Ce2SiO4Te (Pbcm): theory against experiment

Volume. Calculations give 16.5 Å³/atom with r²SCAN+U. Experiment gives 16.33 Å³/atom (153 K, diffraction).